DFT results

davemaoite (calcium metasilicate) in Pm-3m, cubic; DFT (r2SCAN); Poisson's ratio from the Hill-averaged bulk and shear moduli: 0.216; polycrystalline longitudinal sound velocity: 10.57 km/s; polycrystalline shear wave velocity: 6.360 km/s; Debye temperature derived from elastic moduli: 1002 K; vs experiment: CaSiO3 (wollastonite, P-1): longitudinal speed of sound = 7.48 km/s, transverse speed of sound = 4.26 km/s, Debye temperature = 594 K (from elastic constants)
Ba2SbF in P4/mmm; SevenNet-0 (machine-learned potential); formation energy: -2.06 eV per atom
ScAlN2 in P4/mmm; DFT-PBE; lowest ω<sub>opt</sub>(Γ) (< 0 if imaginary): 142.0 cm-1
calcium chloride in Fm-3m, cubic; DFT-PBEsol (remark: without LO-TO splitting); highest Γ-point phonon frequency: 194 cm-1
Mn2SeTe in R3m, spins ferromagnetic; HSEsol; maximum site-projected spin moment: 4.446 μB
ordered Zr<sub>0.25</sub>Ti<sub>0.75</sub>O<sub>2</sub> in P2, monoclinic, at 10 GPa; rigid-ion Morse (force field); lowest ω<sub>opt</sub>(Γ) (< 0 if imaginary): 224.1 cm-1
nickel aluminum antimonide Ni<sub>2</sub>AlSb in P4mm, tetragonal, +3% (100) biaxial strain; DFT-PBEsol; N(E) within ~0.2 eV of E<sub>F</sub>: 0.396 states/eV per atom; average band velocity magnitude at E<sub>F</sub>: 4.877 10⁵ m/s
Nb2AsP in Cm, +1.6% uniaxial strain along [100]; DFT (r2SCAN); N(E) within ~0.4 eV of E<sub>F</sub>: 0.252 states/eV per atom
lanthana in P-4m2, tetragonal; DFT-PBEsol; Voigt–Reuss–Hill shear modulus: 38.94 GPa; polycrystalline Young's modulus (Hill): 103.1 GPa; C11: 168.9 GPa; C12: 76.32 GPa; C13: 56.59 GPa
niobium vanadium selenide Nb<sub>4</sub>VSe<sub>8</sub> in P6<sub>3</sub>/mmc, hexagonal, at 2 GPa; DFT (r2SCAN); net magnetic moment μ: 0.14 μ_B/atom
MnBaSO<sub>2</sub> in P4/mmm, tetragonal; DFT-PBEsol; maximum site-projected spin moment: 2.317 μB
ordered Sc<sub>0.5</sub>In<sub>0.5</sub>N in R-3m, rhombohedral, +3.6% (0001) biaxial strain; PET-OMat-S (machine-learned potential) (remark: without LO-TO splitting); highest Γ-point phonon frequency: 511 cm-1
ReMo₂WSe₈ in Pmm2, (010) plane strained biaxially by +2%, remaining dimensions unchanged; optB88-vdW; N(E) within ~0.4 eV of E<sub>F</sub>: 0.272 states/eV per atom; strain energy E<sub>s</sub>: 8.581 meV atom⁻¹; ⟨σ<sub>∥</sub>⟩ (tension positive): 2.978 GPa
cubic SZO in Pm-3m, cubic; DFT (r2SCAN); computed min. direct gap: 4.232 eV
copper lead oxide Cu<sub>2</sub>PbO<sub>2</sub> in C2/c, monoclinic, -2.25% (010) biaxial strain; hybrid DFT (HSE06); computed min. direct gap: 1.798 eV; vs experiment: unstrained Cu2PbO2 (C2/c): band gap = 1.7 eV (powder, optical measurement)
Ag5SnPbO6 in P312, -1.5% uniaxial strain along [11-20]; MACE-MPA-0 (machine-learned potential); strain energy E<sub>s</sub>: 0.840 meV atom⁻¹; axial stress under uniaxial loading (tensile positive): -1.198 GPa